{"compound": "NH4I", "space_group": "No. 215", "method": "HSE06", "calculated smallest direct gap [eV]": 4.67}
{"compound": "Zr2BeC2", "space_group": "No. 194", "method": "r²SCAN", "density [g cm⁻³]": 6.23, "cohesive energy [eV per atom]": 6.87, "N(EF) [per eV per atom]": 0.091}
{"compound": "CsTl4I5", "space_group": "Cmcm", "method": "r2SCAN+rVV10", "shear modulus of elasticity [GPa]": 7, "Young's modulus of elasticity [GPa]": 19}
{"compound": "BaMn2(PO4)2", "space_group": "R-3", "method": "r2SCAN+U", "enthalpy of formation [eV per atom]": -2.7}
{"compound": "9R-CsNiF3", "method": "r2SCAN+U", "enthalpy of formation [eV per atom]": -2.6}
{"compound": "BaSrDyNbO6", "space_group": "No. 216", "method": "HSE06", "remark": "4f moments left out", "magnetization M [μB per atom]": 0.0}
{"compound": "MgBe2BP3O12", "space_group": "No. 5", "method": "HSE06", "magnetization M [μB per atom]": 0.0}
{"compound": "Lu2TeO6", "space_group": "P321", "method": "r²SCAN", "ion-clamped dielectric constant (r²SCAN)": 3.71}
{"compound": "K2ZnI4", "space_group": "No. 4", "method": "G0W0 from r2SCAN", "calculated direct–fundamental quasiparticle gap difference (G₀W₀, electron–hole interaction neglected) [eV]": 0.00}
{"compound": "Na6CuPt2O6", "space_group": "No. 71", "method": "r²SCAN", "enthalpy of formation [eV per atom]": -1.2}
{"compound": "Ba3CaP2Cl2", "space_group": "Cm", "method": "r2SCAN+rVV10", "calculated VBM–CBM gap [eV]": 1.4}
{"compound": "Li7VN4", "space_group": "I-42m", "method": "r²SCAN", "average volume per atom [Å³/atom]": 9, "expt.": "Li7VN4 (P42/nmc): volume 9.29 Å³/atom (diffraction)"}
{"compound": "P4Se4", "space_group": "No. 15", "method": "r2SCAN+D4", "E_latt [kJ mol⁻¹]": 119.3}
{"compound": "ordered Na0.5Li0.5BO2", "space_group": "No. 14", "method": "r2SCAN+rVV10", "enthalpy of formation [eV per atom]": -2.5}
{"compound": "Nb2I3Br5", "space_group": "Cm", "method": "r2SCAN+rVV10", "magnetization M [μB per atom]": 0.0}
{"compound": "Li9Fe5O14", "space_group": "No. 12", "method": "r2SCAN+U", "maximum magnetic moment on an individual atom [μB]": 3.97, "spontaneous magnetization [T]": 0.63, "lowest energy among non-FM spin configurations, referenced to FM [meV per magnetic atom]": -4}
{"compound": "Fe5Se6", "space_group": "Pmm2", "method": "r²SCAN", "density [g cm⁻³]": 4.86, "E_hull (compound itself excluded from the hull) [meV/atom]": 55, "cohesive energy [eV per atom]": 3.86}
{"compound": "Tl4WO5", "space_group": "No. 7", "method": "r²SCAN", "magnetization M [μB per atom]": 0.0}
{"compound": "PaOF2", "space_group": "P63/mmc", "method": "r²SCAN", "average volume per atom [Å³/atom]": 13}
{"compound": "foordite SnNb2O6", "method": "r2SCAN+rVV10", "average volume per atom [Å³/atom]": 13, "expt.": "volume 12.87 Å³/atom (diffraction)"}
{"compound": "NaLi2FeAs2", "space_group": "No. 122", "method": "r²SCAN", "enthalpy of formation [eV per atom]": -0.5}
{"compound": "Na2SrCdSb2", "space_group": "Pmc21", "method": "r²SCAN", "average volume per atom [Å³/atom]": 30}
{"compound": "CsBaLuI6", "space_group": "No. 149", "method": "GGA-PBE", "magnetization M [μB per atom]": 0.0}
{"compound": "Rb2SnO2", "space_group": "No. 19", "method": "r2SCAN+rVV10", "average volume per atom [Å³/atom]": 24, "expt.": "volume 24.10 Å³/atom (diffraction)"}